Simulation summary

When CsAl(NH2)4 (P4/n) is calculated with r²SCAN+rVV10, the volume is 10.2 Å³ per atom. In experiments on CsAl(NH2)4 (P4/n), the volume is 10.94 Å³/atom (diffraction).

When Cs2Rb2ZnAs2 (R-3m) is calculated with r²SCAN+rVV10 shifted to the HSE06 gap, the theoretical onset above band gap is 0.85 eV, the onset of direct absorption at 10 per μm is 2.44 eV, the direct absorption at 589 nm is 0.92 per μm and the efficiency of an ideal solar cell 0.5 μm thick by direct absorption is 11.9 %.

When LaPd6B (R-3m) is calculated with r2SCAN meta-GGA, the permittivity at 633 nm (ε1) is -0.51 and the permittivity at 633 nm (ε2) is 16.

When BiMgPuO6 (P-31c) is calculated with r²SCAN shifted to the HSE06 gap, the refractive index at 589 nm (across c) is 2.80 and the refractive index at 589 nm (along c) is 2.97.

We ran r2SCAN meta-GGA on Ca2PdScO6 (P21/c) and found that its electrons per atom (filled shells, Pd 4d) is 7.6, its band centre from the Fermi level (filled shells, Pd 4d) is -4.30 eV, its electrons per atom (filled shells, Sc 3d) is 1.3, its band centre from the Fermi level (filled shells, Sc 3d) is -2.60 eV, its electrons per atom (filled shells, O 2p) is 5.0 and its band centre from the Fermi level (filled shells, O 2p) is -2.07 eV.

When ordered Ge0.75Si0.25 (P-4m2) is calculated with r2SCAN meta-GGA, the electron effective mass is 0.13 electron masses.

We ran r²SCAN+rVV10 on Na3MgIn3Br8 (R-3m) and found that its formation energy is -1.31 eV per atom.

When SrRh2O6 (P-31m) is calculated with r2SCAN meta-GGA, the volume is 13.8 Å³ per atom.